formula; symmetry; case; functional; remark; top zone-centre optical mode [cm-1]; experiment
AuCu5Sn6; C2/m, No. 12; -; PET-OMat-S (machine-learned potential); without LO-TO splitting; 205; -
B2 AuZn; -; -; DFT (PBE); without LO-TO splitting; 131; -
Co2Fe3Ni; P-3m1, No. 164; -; EAM (force field); without LO-TO splitting; 286; -
2H-S2Sn; P-3m1, No. 164; +2% [1-100] uniaxial strain; PET-OMAD-S+D3(BJ) (machine-learned potential); without LO-TO splitting; 329; unstrained S2Sn (P-3m1): highest zone-centre phonon 339 cm⁻¹ (single crystal, room-temperature far-infrared reflectivity)
zinc-blende ZnS; F-43m; -; PET-OMAD-S+D3(BJ) (machine-learned potential); without LO-TO splitting; 293; highest zone-centre phonon 277 cm⁻¹ (Raman scattering at room temperature)
BaS; P63/mmc, No. 194; +2.4% [1-100] uniaxial strain; DFT (PBEsol); without LO-TO splitting; 227; unstrained BaS (Fm-3m): highest zone-centre phonon 150 cm⁻¹ (infrared reflection TO mode)
AlInNSb; P3m1, No. 156; -; DFT (PBEsol); without LO-TO splitting; 658; -
L10 FePd; -; -; DFT (PBEsol); without LO-TO splitting; 250; -
Ti2N2O; Cmc21; -; MACE-MPA-0 (machine-learned potential); without LO-TO splitting; 743; -
SrMg2N2; P4mm; -0.5% uniaxial strain along [100]; DFT (PBEsol); without LO-TO splitting; 622; -
AlF6LiZn; P312, No. 149; -; PW91; without LO-TO splitting; 539; -
As2In3Sb; Cm, No. 8; -; PET-OMAD-S (machine-learned potential); without LO-TO splitting; 214; -
C2GaMn6Sn; P4/mmm, No. 123; -; SevenNet-0 (machine-learned potential); without LO-TO splitting; 578; -
Mg5Cd2O7; I4/mmm; -; SevenNet-0 (machine-learned potential); without LO-TO splitting; 574; -
TiSiO4; F-43m; -; DFT (PBE); without LO-TO splitting; 1053; -
O3Sc2; R3m, No. 160; -; rigid-ion Morse (force field); without LO-TO splitting; 849; O3Sc2 (Ia-3): highest zone-centre phonon 669 cm⁻¹ (powder, Raman)
SeTe; P4/mmm, No. 123; -1.5% [110] uniaxial strain; DFT (PBEsol); without LO-TO splitting; 156; -
Pb2SSe; R-3m; -; DFT (PBEsol); without LO-TO splitting; 189; -
AlC2Ta; P63mc, No. 186; -; DFT (PBEsol); without LO-TO splitting; 800; -
I2Pb; -; 2D form; DFT-LDA; without LO-TO splitting; 132; -
Hf3O8Sn; Immm, No. 71; -; r2SCAN meta-GGA; without LO-TO splitting; 792; -
YLuSi2O7; C2; -; SevenNet-0 (machine-learned potential); without LO-TO splitting; 1051; -
Hf3S4Se2; P-3m1, No. 164; -; PBE+D3(BJ); without LO-TO splitting; 325; -
GaInN2; P3m1, No. 156; P = 0.5 GPa; vdW-DF2; without LO-TO splitting; 565; -
B2NP; P3m1, No. 156; +0.5% [1-100] uniaxial strain; DFT (PBEsol); without LO-TO splitting; 975; -
zincblende AlP; F-43m, No. 216; -; r2SCAN meta-GGA; without LO-TO splitting; 439; zone-centre TO phonon 439.4 cm⁻¹ (zincblende, single crystal)
Mo2SSe3; P3m1, No. 156; (0001) biaxial strain, ε = -1.5%; PBE+D3(BJ); without LO-TO splitting; 438; -
Ga2BAs3; P3m1; +1% biaxial strain in the (0001) plane; MACE-MPA-0 (machine-learned potential); without LO-TO splitting; 424; -
rutile O2Sn; P42/mnm, No. 136; -; DFT (PBEsol); without LO-TO splitting; 737; highest zone-centre phonon 779.2 cm⁻¹ (rutile, powder, Raman)
ILuO; P4/nmm, No. 129; biaxially strained by +2% in the (001) plane, cell otherwise fixed; PBE+D3(BJ); without LO-TO splitting; 506; -
rocksalt OZn; Fm-3m, No. 225; biaxially strained by +1% in the (001) plane, cell otherwise fixed; DFT (PBEsol); without LO-TO splitting; 239; OZn (P63mc): highest zone-centre phonon 552 cm⁻¹ (the silent B1 mode, at 10 K, by inelastic neutron scattering, on a single crystal)
InN4Sc2Y; I4/mmm, No. 139; uniaxial [100] strain of +2.25%, laterally clamped; DFT (PBEsol); without LO-TO splitting; 535; -